compound & space group & system & method & remark & result & expt. \\
\hline
alpha-aluminium trifluoride & No. 167 & +3% biaxial strain in the (0001) plane & GW (G₀W₀@PBE) & - & theoretical bandgap 12.3 eV & unstrained AlF3 (R-3c): band gap 11.0 eV (approximate value) \\
ordered SrSe0.5S0.5 & No. 123 & - & DFT-PBEsol & - & theoretical bandgap 2.1 eV & - \\
Ga2AlSbAs2 & No. 119 & - & PET-OMat-S (machine-learned potential) & - & lowest zone-center optical phonon frequency (negative if imaginary) 59.67 cm-1; directionally averaged lattice thermal conductivity κ_L at 300 K 20.73 W/m·K; in-plane (⊥ c) lattice thermal conductivity at 300 K 23.25 W/m·K; average κ_L at 300 K (isotopically pure) 21.00 W/m·K & - \\
CuAu-type In0.5Ga0.5P & - & -2% biaxial strain in the (001) plane & DFT-PBE & - & hole conductivity effective mass (directional harmonic mean) 0.177 mₑ & - \\
B2NP & No. 156 & +2.4% uniaxial strain along [1-100], other dimensions held & GFN1-xTB (tight binding) & - & theoretical smallest direct gap 0.766 eV & - \\
AlBP2 & No. 160 & -1.5% biaxial strain in the (11-20) plane, other dimensions held & MACE-MPA-0 (machine-learned potential) & - & elastic strain energy 4.786 meV/atom; average in-plane normal stress (+ tensile, − compressive) -3.266 GPa & - \\
KInSe2 & No. 140 & - & SCAN & doubtful: it includes the strain energy of another functional's geometry & E_form -1.1 eV/atom & - \\
rocksalt lanthanum monoarsenide & No. 225 & - & DFT-PBEsol & - & VRH shear modulus G 41.90 GPa; Young's modulus (Voigt–Reuss–Hill average) 105.1 GPa; C11 168.5 GPa; C12 22.66 GPa; C44 28.41 GPa; maximum zone-centre phonon frequency ω_max of the modelled cell 153.5 cm-1 & - \\
cubic NiP2 & Pa-3 & - & PET-OMAD-S (machine-learned potential) & without LO-TO splitting & top zone-centre optical mode 470 cm-1 & - \\
NbTaMo & I4mm & - & DFT-r2SCAN & - & E_form -0.1 eV/atom & - \\
NbRhCoAl & P4mm & - & DFT-r2SCAN & - & N(E) within ~0.2 eV of E_F 0.608 states/eV per atom; average band velocity magnitude at E_F 4.659 10⁵ m/s & - \\
B2 ruthenium monoaluminide & - & - & DFT-PBE & - & VRH Poisson's ratio 0.275; longitudinal wave velocity of the polycrystalline aggregate 6.657 km s⁻¹; transverse wave speed c_T in a polycrystalline solid 3.708 km s⁻¹; elastic Debye temperature θ_D 515.6 K & Poisson's ratio 0.28 (polycrystal, experimental column of Table 8) \\
Li2CaSiO4 (lithium calcium orthosilicate) & No. 121 & - & DFT-PBEsol & - & V/N 10 A^3/atom & volume 10.33 Å³/atom (diffraction) \\
CsCl-type caesium iodide & - & - & DFT-PBEsol & - & V/N 46 A^3/atom & volume 47.62 Å³/atom (diffraction) \\
ordered Mg0.5Cd0.5Se & No. 156 & on the lattice of MgZnSe2 & mBJ & - & hole conductivity effective mass (directional harmonic mean) 0.546 mₑ & - \\
zincblende gallium(III) antimonide & - & +1% biaxial strain in the (110) plane & DFT-PBEsol & - & B_0 48 GPa & unstrained GaSb (F-43m): bulk modulus 56.5 GPa \\
CuNiAl3 & No. 156 & on the lattice of PtNiAl3 & DFT-PBEsol & - & electron-phonon resistivity at 300 K 6 μΩ cm & - \\
face-centered tetragonal indium metal & - & -1.2% uniaxial strain along [100] & DFT-PBEsol & doubtful: the k-mesh, or the interpolation on it, may be too coarse & elastic strain energy -0.331 meV/atom; longitudinal stress in uniaxial tension (+) or compression (−) -0.164 GPa & - \\
PtAl4 & No. 139 & - & EAM (force field) & - & C44 44.51 GPa; VRH Poisson's ratio 0.330; longitudinal wave velocity of the polycrystalline aggregate 4.953 km s⁻¹; transverse wave speed c_T in a polycrystalline solid 2.495 km s⁻¹; elastic Debye temperature θ_D 332.1 K & - \\
RuAg & No. 166 & - & DFT-r2SCAN & - & N(E) within ~0.2 eV of E_F 1.300 states/eV per atom; average band velocity magnitude at E_F 3.748 10⁵ m/s; isotropically averaged Drude plasma energy 7.295 eV; ab-plane unscreened plasma frequency 7.892 eV; Drude ħω_p (c-axis component) 5.923 eV; direction-averaged ρλ 5.149 10⁻¹⁶ Ω m² & - \\
YCdGe & No. 194 & - & PET-OMat-S (machine-learned potential) & without LO-TO splitting & top zone-centre optical mode 186 cm-1 & - \\
B2 CoAl & Pm-3m & +2.25% biaxial strain in the (111) plane & DFT-PBEsol & - & ρ_ab (phonon-limited, 300 K) 4.378 μΩ cm; c-axis electron-phonon resistivity at 300 K 4.185 μΩ cm; EPC constant λ 0.069; electron mean free path (EMFP) at 300 K 56.85 nm & unstrained CoAl (Pm-3m): resistivity 16.6 μΩ cm \\
antiperovskite Sc3AlC & No. 221 & - & DFT-PBEsol & - & VRH Poisson's ratio 0.176; longitudinal wave velocity of the polycrystalline aggregate 8.317 km s⁻¹; transverse wave speed c_T in a polycrystalline solid 5.213 km s⁻¹; elastic Debye temperature θ_D 653.6 K & - \\
wurtzite aluminium nitride & No. 186 & -1% biaxial strain in the (0001) plane & DFT-PBE & - & theoretical bandgap 4.3 eV & unstrained AlN (2H, P63mc): band gap 6.2 eV (300 K) \\